| compound | symmetry | system | theory | volume [Å³/atom] | experiment |
|---|---|---|---|---|---|
| Cs2TeCl4I2 | I4/m | - | DFT (PBEsol) | 35.7 | - |
| Ga2TeSe | Ima2 | -1.5% biaxial strain in the (001) plane | MACE-MPA-0 (machine-learned potential) | 27.4 | - |
| rutile titania | - | - | DFT (r2SCAN) | 10.4 | volume = 10.41 Å³/atom (diffraction) |
| rubidium chloride (RbCl2) | I4/mmm | - | HISS | 38.8 | - |